DFT results

orthorhombic bismuth tantalate
functional: HSE06+D3
computed band gap: 4.54 eV
experiment: BiTaO4 (phase not stated): band gap = 2.6 eV

lead protactinium oxide (Pb₂Pa₂O₇) (P1, No. 1)
functional: DFT-HSE06
computed band gap: 3.08 eV

niobium molybdenum oxide (NbMo₂O₆) (P4₂nm, No. 102)
functional: r2SCAN+U
computed band gap: 0.83 eV

Ge2As2O7 (P-1)
functional: DFT-HSE06
computed band gap: 5.43 eV

Ga₂SbP (I4̄2d, No. 122)
functional: DFT-HSE06
computed band gap: 1.60 eV

NaYZnWO₆ (P2₁, No. 4)
functional: DFT-r2SCAN
computed band gap: 3.67 eV

ScCo2Ga3 (Cmcm)
functional: DFT-r2SCAN
computed band gap: 0.00 eV

alpha-zirconium nitride bromide
functional: r2SCAN+rVV10
computed band gap: 2.20 eV

Li₃Zn₂SbO₆ (C2/m, No. 12)
functional: DD-r2SCANH with spin-orbit coupling
computed band gap: 6.10 eV

lanthanum bismuth gallium oxide (La₁₁BiGa₂₀O₄₈) (F222, No. 22)
functional: DFT-HSE06
computed band gap: 4.24 eV

potassium gadolinium palladium oxide (KGdPdO₃) (C2/m, No. 12)
functional: DFT-r2SCAN
computed band gap: 0.99 eV

SnTe (Pnma)
functional: DFT-HSE06
computed band gap: 0.47 eV
experiment: SnTe (Fm-3m): band gap = 0.2 eV

barium chromium phosphide (Ba₁₅CrP₄₈) (P1, No. 1)
functional: DFT-HSE06
computed band gap: 1.21 eV

scandium zirconium nitride (Sc₂ZrN₃) (P3̄m1, No. 164)
functional: DFT-r2SCAN
computed band gap: 0.00 eV

lead bismuth vanadium oxide (PbBiVO₅) (C2/m, No. 12)
functional: DFT-HSE06
computed band gap: 3.70 eV

mercury indium selenide (Hg₃In₂Se₆) (C2, No. 5)
functional: G0W0 with spin-orbit coupling
computed band gap: 1.11 eV

magnesium cadmium selenide (MgCdSe₂) (P4̄m2, No. 115)
functional: DD-r2SCANH with spin-orbit coupling
computed band gap: 3.01 eV

intermetallic Sc₂Fe₃Ga₄ (Cmc2₁, No. 36)
functional: DFT-r2SCAN
computed band gap: 0.00 eV

potassium niobium fluoride (K₂Nb₃F₉) (P1̄, No. 2)
functional: DD-r2SCANH with spin-orbit coupling
computed band gap: 3.71 eV

intermetallic Mg₃Pd₃Zn₂ (Immm, No. 71)
functional: DFT-r2SCAN
computed band gap: 0.00 eV

Ba₂₄Ge₇MoO₄₀ (I4̄m2, No. 119)
functional: r2SCANh
computed band gap: 1.62 eV

magnesium zinc telluride (Mg₃ZnTe₄) (P4̄3m, No. 215)
functional: DD-r2SCANH with spin-orbit coupling
computed band gap: 3.12 eV

cadmium zinc selenide (CdZn₃Se₄) (P4̄3m, No. 215)
functional: DD-RSH-CAM with spin-orbit coupling
computed band gap: 2.61 eV
experiment: CdZn3Se4 (alloy, F-43m): band gap = 2.46 eV (film, 15 K, photoluminescence)

hexagonal ErInO₃
functional: DFT-r2SCAN
remark: 4f levels left out
computed band gap: 2.54 eV